Calculated properties

Within HSE, F6 In2 Zr1 (space group P-3m1) is found to have a calculated lowest direct bandgap of 2.56 eV and a calculated band gap with SOC of 1.46 eV.
In1 Na1 Te1 (space group Cmcm) was studied in HSE, where its calculated lowest direct bandgap equals 0.46 eV, its calculated band gap with SOC equals 0.32 eV and its calculated smallest direct gap including spin–orbit coupling (SOC) equals 0.41 eV.
C24H16N2 (space group Cm) was studied in r2SCAN+rVV10, where its calculated lowest direct bandgap equals 3.07 eV.
K2PmSmS4 (space group P2/m) was studied in HSE (remark: 4f levels left out), where its calculated lowest direct bandgap equals 3.13 eV.
antimony pentachloride (space group P63/mmc) was studied in HSE, where its calculated lowest direct bandgap equals 2.85 eV, its calculated band gap with SOC equals 2.83 eV and its calculated smallest direct gap including spin–orbit coupling (SOC) equals 2.83 eV.
Am1 Cl2 Se2 (space group C2/m) was studied in HSE, where its calculated lowest direct bandgap equals 1.50 eV.
DyBi2O4Cl (space group P4/mmm) was studied in r²SCAN (remark: 4f levels left out), where its calculated lowest direct bandgap equals 2.14 eV, its calculated band gap with SOC equals 1.72 eV and its calculated smallest direct gap including spin–orbit coupling (SOC) equals 1.99 eV.
Within r²SCAN, K2Bi2O5 (space group P1) is found to have a calculated lowest direct bandgap of 2.60 eV and a calculated band gap with SOC of 2.35 eV.
Ca2 Li3 S6 Ta1 (space group C2/m) was studied in HSE, where its calculated lowest direct bandgap equals 2.60 eV, its calculated band gap with SOC equals 2.18 eV and its calculated smallest direct gap including spin–orbit coupling (SOC) equals 2.48 eV.
I1 P1 S1 (space group P212121) was studied in HSE, where its calculated lowest direct bandgap equals 2.93 eV, its calculated band gap with SOC equals 2.76 eV and its calculated smallest direct gap including spin–orbit coupling (SOC) equals 2.77 eV.
Cl1 La1 Se1 (space group Pnma) was studied in HSE, where its calculated lowest direct bandgap equals 2.09 eV and its calculated band gap with SOC equals 2.01 eV.
dithallium tritelluride (space group C2/c) was studied in HSE, where its calculated lowest direct bandgap equals 1.10 eV, its calculated band gap with SOC equals 0.67 eV and its calculated smallest direct gap including spin–orbit coupling (SOC) equals 0.94 eV. Experiment gives it a band gap of 0.7 eV (single crystal, conductivity and Hall effect) and a band gap of 0.7 eV.
Within r2SCAN+rVV10, Mo3 Se2 Te6 W1 (space group P-6m2) is found to have a calculated lowest direct bandgap of 0.51 eV and a calculated band gap with SOC of 0.43 eV.
Within HSE, Co2 Li11 O8 (space group Pmm2) is found to have a calculated lowest direct bandgap of 2.19 eV.
Within HSE, caesium sulfide (space group P63/mmc) is found to have a calculated lowest direct bandgap of 3.33 eV and a calculated band gap with SOC of 3.23 eV.
Within r²SCAN, PbP7 (space group P21/c) is found to have a calculated lowest direct bandgap of 1.33 eV and a calculated band gap with SOC of 0.89 eV.
Ca1 Cu3 Ga2 O12 Ru2 (space group Pn-3) was studied in HSE, where its calculated lowest direct bandgap equals 1.83 eV.
Within r2SCAN+rVV10, MnS6Br2 (space group C2/m) is found to have a calculated lowest direct bandgap of 2.13 eV.
Ge1 Mg4 Si1 (space group P4/mmm) was studied in r²SCAN, where its calculated lowest direct bandgap equals 0.43 eV.
Within HSE, Fe1 O6 Ra1 Ru1 (space group P312) is found to have a calculated lowest direct bandgap of 1.50 eV.
BaSrGeSe4 (space group P21/m) was studied in HSE, where its calculated lowest direct bandgap equals 2.49 eV and its calculated band gap with SOC equals 2.41 eV.
Ba4 Bi1 O1 Sb1 (space group I4mm) was studied in HSE, where its calculated lowest direct bandgap equals 1.12 eV, its calculated band gap with SOC equals 0.70 eV and its calculated smallest direct gap including spin–orbit coupling (SOC) equals 0.70 eV.
PmTb3N4 (space group P2/c) was studied in HSE (remark: 4f levels left out), where its calculated lowest direct bandgap equals 0.74 eV.
Within r²SCAN, Ba2 N4 Re1 Tl1 (space group P21/m) is found to have a calculated lowest direct bandgap of 2.57 eV and a calculated band gap with SOC of 2.19 eV.